DFT (PBE) run on AuCu2Sn in Amm2, -1% biaxial strain in the (001) plane finished: lattice constant a = 4.309 Å, unit-cell edge length b = 5.887 Å, unit-cell parameter c = 10.43 Å, density ρ = 11.12 g/cm^3, mean NN distance = 2.705 Å, minimum first-shell distance around Sn = 2.782 Å
DFT (PBEsol) run on trigonal Sn5SiGe6 in P3m1, -2% biaxial strain parallel to (11-20) finished: lattice constant a = 4.214 Å, unit-cell parameter c = 20.42 Å, density ρ = 5.498 g/cm^3, mean NN distance = 2.507 Å, minimum first-shell distance around Sn = 2.592 Å, d_max from Sn to its first coordination shell = 2.783 Å
DFT (PBE) run on ferroelectric LiNbO3 in R3c, +1.5% biaxial strain in the (0001) plane finished: lattice constant a = 5.264 Å, unit-cell parameter c = 13.89 Å, density ρ = 4.418 g/cm^3, mean NN distance = 1.937 Å, minimum first-shell distance around Nb = 1.888 Å, d_max from Nb to its first coordination shell = 1.888 Å [experiment: unstrained LiNbO3 (hexagonal, R3c): a = 5.147, c = 13.862 Å; unstrained LiNbO3 (trigonal 3m, R3c): density = 4.64 g/cm³ (single crystal)]
DFT (PBEsol) run on rhombohedral Y2Sc2InN5 in R3m, uniaxial strain ∥ [0001]: -2.25% finished: lattice constant a = 3.331 Å, unit-cell parameter c = 39.12 Å, density ρ = 5.998 g/cm^3, mean NN distance = 2.304 Å, minimum first-shell distance around Y = 2.348 Å, d_max from Y to its first coordination shell = 2.391 Å
DFT (PBEsol) run on ZrWMo in Imma finished: lattice constant a = 5.318 Å, unit-cell edge length b = 5.365 Å, unit-cell parameter c = 7.551 Å, density ρ = 11.44 g/cm^3, mean NN distance = 2.818 Å, minimum first-shell distance around Mo = 2.659 Å
DFT (PBEsol) run on tetragonal FeRu in P4/nmm finished: lattice constant a = 2.700 Å, unit-cell parameter c = 13.35 Å, density ρ = 10.71 g/cm^3, mean NN distance = 2.499 Å, shortest Ru–X distance (X any atom) = 2.526 Å
DFT (PBEsol) run on orthorhombic Sr2HfTiO6 in Pmm2, -1.5% biaxial strain parallel to (100) finished: lattice constant a = 4.043 Å, unit-cell edge length b = 7.814 Å, unit-cell parameter c = 3.997 Å, density ρ = 6.543 g/cm^3, mean NN distance = 2.083 Å, minimum first-shell distance around Hf = 1.980 Å
DFT (PBEsol) run on orthorhombic MnCoF4 in Cmmm finished: lattice constant a = 6.707 Å, unit-cell edge length b = 6.708 Å, unit-cell parameter c = 3.211 Å, density ρ = 4.365 g/cm^3, mean NN distance = 2.029 Å, minimum first-shell distance around F = 1.997 Å
DFT (PBEsol) run on orthorhombic SiO2 in Ima2, -2.4% biaxial strain parallel to (001) finished: lattice constant a = 9.592 Å, unit-cell edge length b = 8.431 Å, unit-cell parameter c = 5.135 Å, density ρ = 1.922 g/cm^3, mean NN distance = 1.612 Å, minimum first-shell distance around O = 1.604 Å [experiment: unstrained SiO2 (hexagonal): density = 2650 kg/m³, or 2.65 g/cm³ (298 K)]
DFT (PBEsol) run on rhombohedral Al5PAs4 in R3m, -0.5% biaxial strain parallel to (0001) finished: lattice constant a = 3.967 Å, unit-cell parameter c = 48.96 Å, density ρ = 3.475 g/cm^3, mean NN distance = 2.424 Å, minimum first-shell distance around As = 2.441 Å, d_max from As to its first coordination shell = 2.458 Å
DFT (PBEsol) run on GaAlSb2 in Cm finished: lattice constant a = 16.09 Å, unit-cell edge length b = 4.328 Å, unit-cell parameter c = 10.33 Å, density ρ = 4.902 g/cm^3, mean NN distance = 2.650 Å, conventional unit cell angle β = 105.9 degrees
DFT (PBE) run on tetragonal HfZr2NbO8 in P-4m2, -0.75% biaxial strain parallel to (001) finished: lattice constant a = 3.573 Å, unit-cell parameter c = 10.47 Å, density ρ = 7.231 g/cm^3, mean NN distance = 2.058 Å, minimum first-shell distance around Zr = 2.067 Å, d_max from Zr to its first coordination shell = 2.069 Å
DFT (PBE) run on monoclinic HfTiO4 in P2_1/m, -1.2% biaxial strain parallel to (010) finished: lattice constant a = 6.017 Å, unit-cell edge length b = 3.661 Å, unit-cell parameter c = 6.844 Å, density ρ = 6.888 g/cm^3, mean NN distance = 1.905 Å, minimum first-shell distance around Ti = 1.747 Å [experiment: unstrained HfTiO4 (Pbcn): density = 7.21 g/cm³]
PBE+D3(BJ) run on monoclinic W3ReS2Se6 in Pm, +0.5% biaxial strain parallel to (001) finished: lattice constant a = 5.634 Å, unit-cell edge length b = 3.234 Å, unit-cell parameter c = 12.61 Å, density ρ = 9.218 g/cm^3, mean NN distance = 2.486 Å, minimum first-shell distance around S = 2.418 Å
DFT (PBE) run on VNbO4 in Cmmm finished: lattice constant a = 6.624 Å, unit-cell edge length b = 6.733 Å, unit-cell parameter c = 3.000 Å, density ρ = 5.160 g/cm^3, mean NN distance = 2.000 Å
DFT (PBEsol) run on monoclinic LaB3O6 in C2/c, +2.4% biaxial strain parallel to (001) finished: lattice constant a = 10.12 Å, unit-cell edge length b = 8.342 Å, unit-cell parameter c = 6.440 Å, density ρ = 4.160 g/cm^3, mean NN distance = 1.487 Å, minimum first-shell distance around O = 1.343 Å [experiment: LaB3O6 (C2/c): b = 8.165 Å (single crystal, single-crystal X-ray diffraction, on the paper's own axes); unstrained LaB3O6 (C2/c): density = 4.2 g/cm³ (single crystal, X-ray density, X-ray diffraction)]
DFT (PBE) run on rhombohedral Cd4S3Se in R-3m, pressurized to 1.5 GPa finished: lattice constant a = 3.906 Å, unit-cell parameter c = 38.35 Å, density ρ = 6.144 g/cm^3, mean NN distance = 2.754 Å, average distance from the Cd site to its 6 nearest neighbors = 2.764 Å
DFT (PBE) run on Mn3BiO8 in R-3m finished: lattice constant a = 5.718 Å, unit-cell parameter c = 16.61 Å, density ρ = 5.315 g/cm^3, mean NN distance = 1.946 Å
DFT (PBEsol) run on rhombohedral InCo3BiS2 in R-3m, -1.5% biaxial strain parallel to (0001) finished: lattice constant a = 5.268 Å, unit-cell parameter c = 13.35 Å, density ρ = 8.770 g/cm^3, mean NN distance = 2.296 Å, minimum first-shell distance around In = 2.695 Å, d_max from In to its first coordination shell = 2.695 Å
DFT (PBEsol) run on tetragonal NbTiO4 in P4/mmm finished: lattice constant a = 3.445 Å, unit-cell parameter c = 4.869 Å, density ρ = 5.883 g/cm^3, mean NN distance = 2.108 Å, shortest Nb–X distance (X any atom) = 2.112 Å
DFT (PBE) run on cubic Sm4Ni7Ge6 in Im-3m finished: lattice constant a = 8.313 Å
DFT (PBE) run on trigonal Sn3Ge5 in P3m1, uniaxial strain ∥ [1-100]: -1% finished: lattice constant a = 4.278 Å, unit-cell parameter c = 28.30 Å, density ρ = 5.290 g/cm^3, mean NN distance = 2.587 Å, minimum first-shell distance around Sn = 2.646 Å, d_max from Sn to its first coordination shell = 2.858 Å
DFT (PBEsol) run on tetragonal RuCoAl2 in P4/mmm, uniaxial strain ∥ [110]: +2% finished: lattice constant a = 4.129 Å, unit-cell parameter c = 2.932 Å, density ρ = 7.109 g/cm^3, mean NN distance = 2.532 Å, minimum first-shell distance around Al = 2.532 Å, d_max from Al to its first coordination shell = 2.532 Å
DFT (r2SCAN) run on Ta2NbCN2 in Pm, +1.5% uniaxial strain along [010] finished: lattice constant a = 5.195 Å, unit-cell edge length b = 2.971 Å, unit-cell parameter c = 5.273 Å, density ρ = 11.59 g/cm^3, mean NN distance = 2.093 Å, minimum first-shell distance around N = 2.030 Å
DFT (r2SCAN) run on orthorhombic YSc3AlN5 in Imm2, +2.4% biaxial strain parallel to (010) finished: lattice constant a = 3.239 Å, unit-cell edge length b = 4.524 Å, unit-cell parameter c = 16.27 Å, density ρ = 4.467 g/cm^3, mean NN distance = 2.223 Å, minimum first-shell distance around Y = 2.263 Å
DFT (PBEsol) run on orthorhombic Co2Pt3PdSi3 in Amm2 finished: lattice constant a = 3.482 Å, unit-cell edge length b = 11.08 Å, unit-cell parameter c = 6.260 Å, density ρ = 12.29 g/cm^3, mean NN distance = 2.377 Å, minimum first-shell distance around Pd = 2.359 Å
DFT (PBEsol) run on rhombohedral NiPt in R-3m, uniaxial strain ∥ [0001]: +1.2% finished: lattice constant a = 2.671 Å, unit-cell parameter c = 12.70 Å, density ρ = 16.11 g/cm^3, mean NN distance = 2.619 Å, minimum first-shell distance around Ni = 2.619 Å, d_max from Ni to its first coordination shell = 2.671 Å
rVV10 run on trigonal Mn2PI in P3m1 finished: lattice constant a = 4.015 Å, unit-cell parameter c = 6.950 Å, density ρ = 4.583 g/cm^3, mean NN distance = 2.417 Å
DFT (r2SCAN) run on monoclinic TaSiC2 in Pm, uniaxial strain ∥ [001]: -2.25% finished: lattice constant a = 5.725 Å, unit-cell edge length b = 3.224 Å, unit-cell parameter c = 13.18 Å, density ρ = 7.952 g/cm^3, mean NN distance = 1.933 Å, minimum first-shell distance around Ta = 2.020 Å
DFT (PBEsol) run on monoclinic AgLiH2O2 in Pm, pressurized to 16 GPa finished: lattice constant a = 3.223 Å, unit-cell edge length b = 3.207 Å, unit-cell parameter c = 4.814 Å, density ρ = 5.214 g/cm^3, mean NN distance = 1.341 Å, minimum first-shell distance around Li = 1.874 Å
DFT (PBE) run on trigonal In2GaAlO4 in P-3m1 finished: lattice constant a = 2.984 Å, unit-cell parameter c = 13.14 Å, density ρ = 6.396 g/cm^3, mean NN distance = 2.064 Å
DFT (PBEsol) run on monoclinic ScGa3O6 in Cm, +2.4% biaxial strain parallel to (001) finished: lattice constant a = 11.40 Å, unit-cell edge length b = 3.122 Å, unit-cell parameter c = 6.370 Å, density ρ = 5.359 g/cm^3, mean NN distance = 1.914 Å, minimum first-shell distance around Sc = 1.983 Å